Computed values

* trigonal Ge2 Ru3 (P-3m1): WC D(E) averaged from about 0.2 eV below to about 0.2 eV above EF 1.215 states/eV per atom
* orthorhombic Ag1 K2 Sb1 (Cmcm), -1.5% uniaxial deformation along [100]: LDA strain energy Es 0.959 meV/atom, uniaxial stress (tension positive) -0.646 GPa
* monoclinic Ca6 O2 Se3 (C2/m), (001) biaxial strain, ε = +0.5%: GGA-PBEsol atomic volume 22.2 Å³/atom
* CrSi2 (Fddd), +2% biaxial strain in the (001) plane: HSE06 calculated band gap 0.76 eV [experiment: unstrained CrSi2 (C40 hexagonal, P6222): band gap 0.35 eV (indirect)]
* InYScAl (F-43m): r²SCAN volumetric mass density 4.994 g/cm^3, avg. NN distance rNN 3.099 Å, lattice constant a 7.157 Å, ⟨d⟩ from the In site to its 8 NNs 3.099 Å
* zinc-blende CdSe: LDA highest zone-center phonon frequency of the computed cell 192.4 cm⁻¹, Poisson's ratio (Voigt–Reuss–Hill average) 0.371, longitudinal sound speed in the polycrystalline material 3.717 km s⁻¹, vt (polycrystal) 1.685 km s⁻¹, θD from elastic constants 187.8 K [experiment: CdSe (P63mc): Poisson's ratio 0.38 (polycrystal, 295 K, from pulse-echo speeds of sound), longitudinal speed of sound 3.57 km/s (single crystal, low temperature, resonant Brillouin scattering), Debye temperature 181 K; CdSe (hexagonal, class 6mm, P63mc): transverse speed of sound 1540 m/s (piezoelectrically stiffened shear mode v4D)]
* hexagonal C1 N2 O2 Y2 (P63/mmc), +1.5% uniaxial deformation along [0001]: PET-OMat-S (machine-learned potential) atomic volume 14.2 Å³/atom
* 2H-TaSe2: rVV10 calculated band gap 0.00 eV [experiment: band gap 0 eV (2H, a metal, no gap)]
* BaPt2BAs (I4mm): optB86b-vdW formation energy -0.51 eV/atom
* cubic O1 Zr4 (Pm-3m): r²SCAN formation energy -1.20 eV/atom
* trigonal Se3 Te1 V2 (P-3m1): rVV10 formation energy -0.54 eV/atom
* monoclinic Ga2 Mg1 Se2 Te2 (C2): PET-OMAD-S (machine-learned potential) atomic volume 28.1 Å³/atom
* ScAl2N3 (I-4m2), at 5 GPa: PET-OMAD-S (machine-learned potential) lowest zone-center optical phonon frequency (negative if imaginary) 208.1 cm⁻¹, Tr(κL)/3 at 300 K 107.2 W/m-K, κL perpendicular to c at 300 K 132.6 W/m-K, Tr(κL)/3 at 300 K with zero isotopic mass variance 107.3 W/m-K
* tetragonal Hf1 N2 S1 Ti1 (I4mm), (001) biaxial strain, ε = +1%: r²SCAN strain energy Es 2.445 meV/atom, ⟨σ∥⟩ (tension positive) 2.142 GPa
* triclinic Br1 Ca1 Cl5 Mn1 (P1): LDA maximum site-projected spin moment 2.876 μB
* GeSiO4 (P2/c): LDA calculated minimum direct band gap 3.661 eV